DFT results

calcium tin fluoride (Ca₃SnF₂) in Cmcm, at 1 GPa / hybrid DFT (HSE06) / calculated minimum vertical band gap 1.514 eV / median photon energy hν for optical transitions 2.852 eV
Zn2SiO4-V in Imma, -3.6% biaxial strain in the (100) plane / hybrid DFT (HSE06) / calculated minimum vertical band gap 4.667 eV [experiment: unstrained Zn2SiO4 (willemite, R-3): band gap 5.4 eV]
Cd₃Sn₂SSe₄ in R3m / hybrid DFT (HSE06) / calculated minimum vertical band gap 1.168 eV
CTe2 in Pbcn / DSH / calculated minimum vertical band gap 2.014 eV
calcium indium bromide (CaInBr₃) in R3m / DFT (PBEsol) / calculated minimum vertical band gap 3.559 eV
calcium hafnium oxide (Ca₄Hf₃O₁₀) in I4/mmm / B1WC / calculated minimum vertical band gap 5.340 eV
barium lanthanum oxide (BaLa₂O₄) in Cmcm, +1.5% uniaxial strain along [100], other dimensions held / hybrid DFT (HSE06) / calculated minimum vertical band gap 3.963 eV
strontium lutetium hafnium oxide (SrLu₂HfO₆) in R3̄, +1% biaxial strain in the (0001) plane / hybrid DFT (HSE06) / calculated minimum vertical band gap 5.508 eV / strain energy 2.792 meV per atom / average of the two in-plane principal stresses (tension taken as positive) 3.060 GPa
CB₄Cl₆O in R3m, at 0.5 GPa / B1WC / calculated minimum vertical band gap 5.405 eV
silver tin lead telluride (Ag₂SnPbTe₄) in Fmm2 / hybrid DFT (HSE06) / calculated minimum vertical band gap 1.536 eV / hole effective mass mh* harmonically averaged over directions 0.452 mₑ
CuAgCdSiSe₂Te₂ in C2 / hybrid DFT (HSE06) / calculated minimum vertical band gap 1.087 eV
alpha-cristobalite GeO2 in P41212 / evGW@r²SCAN / calculated minimum vertical band gap 7.666 eV [experiment: GeO2 (rutile, P42/mnm): band gap 4.68 eV (10 K, optical absorption)]